First-principles data

tetragonal U₂NBiS₂ in P-4m2, No. 115 by PBEsol -> computed band gap 0.00 eV
trigonal Ta₂N in P-31m, No. 162 by r2SCAN -> cell parameter a 5.290 Å, cell parameter along the c axis 4.932 Å, volumetric mass density 15.66 g/cm3, average nearest-neighbor distance 2.146 Å, shortest bond length from N to its first coordination sphere 2.142 Å, d_max from N to its first coordination shell 2.161 Å; vs experiment: a = 5.285, c = 4.919 Å; Ta2N (hexagonal, P63/mmc): density 15600 kg/m³
wurtzite-derived Mg₂PN₃, biaxial ε_∥ = -2.4%, (100) plane by PBEsol -> electron effective mass 0.41 m0
rhombohedral graphite (C), ε_[11-20] = +0.75%, uniaxial by vdW-DF2 -> cell volume per atom 9.4 Å^3/atom; vs experiment: unstrained C (R-3m): volume 8.74 Å³/atom (diffraction)